First-principles data

r2SCAN run on Cu2CeLaO2S2 in No. 99 finished: total magnetic moment per atom = 0.1 μB per atom
optB86b-vdW run on hcp Y in No. 194 finished: isotropic modulus of rigidity = 26.4 GPa, aggregate Young's modulus = 65.6 GPa, Poisson coefficient ν in the isotropic approximation = 0.242, elastic stiffness c11 = 76.5 GPa, elastic stiffness c12 = 24.7 GPa; vs observed: shear modulus 25.5 GPa (α), Young's modulus 63.2 GPa (single crystal, Hill average of measured single-crystal constants), Poisson's ratio 0.265 (hcp, production-grade metal), C11 78 GPa, C12 28.5 GPa (hexagonal, single crystal, 298 K, adiabatic)
r2SCAN run on MgGeN2 in No. 122 finished: polaronic hole mass = 1.7 m0
r2SCAN run on TiNbCo2 in P4/mmm finished: Curie temperature TC = 424 K, mean-field transition temperature TMF = 527 K, TCW = 527 K, spin wave (SW) bandwidth WSW = 327 meV, spin-wave stiffness coefficient = 413 meV Å², micromagnetic exchange constant = 8.7 pJ/m
r2SCAN run on CrNi2Ir in I-4m2 finished: Ir quadrupolar coupling constant CQ (absolute value) = 14.4 MHz, position of the highest-frequency peak in the iridium NQR spectrum = 7.30 MHz
r2SCAN run on HfCaSi2O7 in No. 5 finished: per-axis rms displacement of Ca atoms from equilibrium at 0 K = 0.052 Å, per-axis rms displacement of Hf atoms from equilibrium at 0 K = 0.028 Å, per-axis rms displacement of Si atoms from equilibrium at 0 K = 0.040 Å, per-axis rms displacement of O atoms from equilibrium at 0 K = 0.056 Å
r2SCAN run on Ga2Ca3Si3O12 garnet, T/K = 600 finished: 50% quantile of the κL-weighted phonon frequency distribution = 65 cm⁻¹, 90% quantile of the κL-weighted phonon frequency distribution = 217 cm⁻¹
r2SCAN+SOC run on TiCr2ZnO6 in No. 146 finished: magnetocrystalline anisotropy coefficient = -0.013 MJ/m³, MCA energy = -0.0042 meV per magnetic atom
r2SCAN with HSE06 band edges run on CuHg2BS4 in I-4, Mn on Cu's site, in the growth that favours it most (remark: further charges may be stable) finished: defect formation energy at mid-gap = 0.27 eV
r2SCAN with HSE06 band edges run on NbLi3O4 in No. 13, Li_Nb defect finished: (3+/2+) triple donor level above the valence band = 0.33 eV
r2SCAN run on IrNiCo in No. 12 finished: principal component of the electric field gradient at the cobalt site = -1.89 ×10²¹ V/m²
r2SCAN with HSE06 band edges run on double perovskite TaYSr2O6, Ni_Ta defect, optimal growth conditions for forming the defect (remark: further charges may be stable) finished: E_f(q = +2, EF = E_VBM) = 0.25 eV
r2SCAN run on PdIrY2C in No. 123, 193Ir Mössbauer spectroscopy finished: electric quadrupole splitting at the iridium nucleus = -11.68 mm/s, principal component of the electric field gradient at the iridium site = -75.7 ×10²¹ V/m², asymmetry parameter η of the Ir EFG tensor = 0.00
r2SCAN run on AlPtLa in No. 57 finished: asymmetry parameter η of the La EFG tensor = 0.03, principal component of the electric field gradient at the platinum site = -11.4 ×10²¹ V/m², asymmetry parameter η of the Pt EFG tensor = 0.40
r2SCAN run on Zr2IrAu in P4/mmm finished: Ir quadrupolar coupling constant CQ (absolute value) = 82.1 MHz, position of the highest-frequency peak in the iridium NQR spectrum = 41.1 MHz, principal component of the electric field gradient at the gold site = -6.95 ×10²¹ V/m², asymmetry parameter η of the Au EFG tensor = 0.00, Au quadrupolar coupling constant CQ (absolute value) = 91.9 MHz, position of the highest-frequency peak in the gold NQR spectrum = 46.0 MHz
r2SCAN+rVV10 run on La4AuBr5 in C2/m finished: principal component of the electric field gradient at the gold site = -36.1 ×10²¹ V/m², asymmetry parameter η of the Au EFG tensor = 0.76, Au quadrupolar coupling constant CQ (absolute value) = 477 MHz, position of the highest-frequency peak in the gold NQR spectrum = 261 MHz
r2SCAN run on Ba2Pd4AuIn3 in P-4m2 finished: Au quadrupolar coupling constant CQ (absolute value) = 120 MHz, position of the highest-frequency peak in the gold NQR spectrum = 60.2 MHz
HSE06+SOC run on MoWSe4 in No. 164 finished: thermoelectric power of the undoped crystal at 600 K with density-of-states scattering = 637 uV/K
r2SCAN run on Ag3PtLa4 in No. 123 finished: principal component of the electric field gradient at the platinum site = -2.57 ×10²¹ V/m², asymmetry parameter η of the Pt EFG tensor = 0.00
r2SCAN+SOC run on Cs2TcIBr5 in I4mm finished: magnetocrystalline anisotropy coefficient = -0.50 MJ/m³, MCA energy = -0.98 meV per magnetic atom
r2SCAN with HSE06 band edges run on Ta2Ca4O9 in No. 14, Ti_Ta defect, crystallographic site 4e at (0.33, 0.51, 0.16), synthesis conditions most favoring the defect finished: defect formation energy at mid-gap = 0.00 eV
r2SCAN+rVV10 with HSE06 band edges run on tetragonal BiOI(001)/hexagonal MoSe2(0001) (remark: this method missed its lab check) finished: CBM of BiOI relative to MoSe2 = -0.99 eV
r2SCAN+SOC run on Ba5Sb3F in I4/mcm (remark: The undoped crystal's own electrons and holes change the coefficient by 10 μV/K or more up to 10¹⁸ per cm³ at 900 K, and the second set's often at heavier doping and lower temperature too. Those values hang on the gap, and on giving electrons and holes the same relaxation time. r2SCAN usually makes a gap too narrow. HSE06 gives these bands a gap of 0.95 eV) finished: intrinsic Seebeck coefficient along the a axis at 900 K = 17 uV/K
r2SCAN+SOC run on NbGdO4 in No. 13 finished: μ_orb of Gd (spins ∥ [1 0 −0.08]) = 0.014 μB, μ_orb of Gd (spins ∥ b) = 0.015 μB
r2SCAN run on CuPt9Ta2 in No. 123 finished: principal component of the electric field gradient at the tantalum site = -1.19 ×10²¹ V/m², Ta quadrupolar coupling constant CQ (absolute value) = 90.8 MHz, position of the highest-frequency peak in the tantalum NQR spectrum = 19.5 MHz
r2SCAN run on Zn3AuTi2 in No. 69, 197Au Mössbauer spectroscopy finished: electric quadrupole splitting at the gold nucleus = 2.49 mm/s, principal component of the electric field gradient at the gold site = 23.5 ×10²¹ V/m², asymmetry parameter η of the Au EFG tensor = 0.03
r2SCAN+SOC run on Ga3Pd12Mo in No. 123 finished: Mo orbital moment for magnetization along the c axis = -0.001 μB, μ_orb of Mo (spins ∥ a) = -0.003 μB
r2SCAN run on Ca3Au2Al3 in Pnma finished: principal component of the electric field gradient at the gold site = 10.1 ×10²¹ V/m², asymmetry parameter η of the Au EFG tensor = 0.39, Au quadrupolar coupling constant CQ (absolute value) = 133 MHz, position of the highest-frequency peak in the gold NQR spectrum = 68.2 MHz
r2SCAN shifted to the HSE06 gap run on VInSe3 in No. 11 finished: refractive index n (λ → ∞) = 3.07, high-frequency dielectric constant = 9.40, refractive index at 589 nm = 3.79, birefringence in the long-wavelength limit = 0.010, birefringence at a wavelength of 589 nm = 0.897, E_onset (direct absorption, α = 1/μm) = 1.18 eV
r2SCAN run on AuAg2Pt in No. 12 finished: principal component of the electric field gradient at the platinum site = -7.26 ×10²¹ V/m², asymmetry parameter η of the Pt EFG tensor = 0.73, principal component of the electric field gradient at the gold site = 12.6 ×10²¹ V/m², asymmetry parameter η of the Au EFG tensor = 0.69
r2SCAN run on AuY6Se2S3 in No. 12, 197Au Mössbauer spectroscopy finished: electric quadrupole splitting at the gold nucleus = -0.42 mm/s, principal component of the electric field gradient at the gold site = -3.88 ×10²¹ V/m², asymmetry parameter η of the Au EFG tensor = 0.28
r2SCAN run on IrRhCrW in No. 47 finished: principal component of the electric field gradient at the iridium site = -3.51 ×10²¹ V/m², asymmetry parameter η of the Ir EFG tensor = 0.30, Ir quadrupolar coupling constant CQ (absolute value) = 69.2 MHz, position of the highest-frequency peak in the iridium NQR spectrum = 35.1 MHz